Calculated properties

[BEEF-vdW] TlVF8 [Amm2], -1% uniaxial strain along [001] (remark: doubtful): m_h* (harmonic average over directions) = 0.947 m0
[r2SCAN] Cd3Mg2Te5 [R3m, No. 160], biaxially strained by +0.8% in the (0001) plane: m_h* (harmonic average over directions) = 0.327 m0, E_strain = 0.857 meV/atom, mean in-plane normal stress in the tension-positive convention = 0.562 GPa
[LDA] CoCu3C6N6 [P-31m, No. 162], same cell size and shape as CoAg3C6N6: m_h* (harmonic average over directions) = 2.259 m0
[r2SCAN] Ca2CdPSb [Cmc21], +1% uniaxial strain along [100], other dimensions held: m_h* (harmonic average over directions) = 0.517 m0, E_strain = 0.754 meV/atom, axial stress under uniaxial loading (tensile positive) = 1.028 GPa
[PBEsol] AgBi2S3Cl [P21/m, No. 11] (remark: doubtful): m_h* (harmonic average over directions) = 0.499 m0
[LDA] GaAlN2 [Cm, No. 8], biaxially strained by -2.4% in the (001) plane: m_h* (harmonic average over directions) = 0.610 m0
[TASK] RbLiCuAs [P21/m], +2% biaxial strain in the (001) plane (remark: doubtful): m_h* (harmonic average over directions) = 0.364 m0
[mBJ] C7H3F2N [P21/m, No. 11], at 4 GPa (remark: doubtful): m_h* (harmonic average over directions) = 2.362 m0
[optB88-vdW] SnClI [Pnma, No. 62] (remark: doubtful): m_h* (harmonic average over directions) = 0.709 m0
[PBEsol+D3(BJ)] GeS2 [I-42d] (remark: doubtful: it relaxed to a cell whose proportions differ from the given one's by over 8%): m_h* (harmonic average over directions) = 0.490 m0
[r2SCAN] YCrO3 [Pnma], +0.8% uniaxial strain along [100] (remark: not the ground state): m_h* (harmonic average over directions) = 2.664 m0, max. atomic spin moment m_s = 2.826 μ_B, E_strain = 0.489 meV/atom, axial stress under uniaxial loading (tensile positive) = 1.962 GPa [experiment: YCrO3 (Pnma): ordered moment = 2.45 μB (for Cr, at 12 K, by neutron diffraction, on a powder)]
[PBEsol] Pb3Cd2S5 [I4/mmm], -0.75% biaxial strain in the (100) plane: m_h* (harmonic average over directions) = 0.215 m0, E_strain = 0.967 meV/atom, mean in-plane normal stress in the tension-positive convention = -0.887 GPa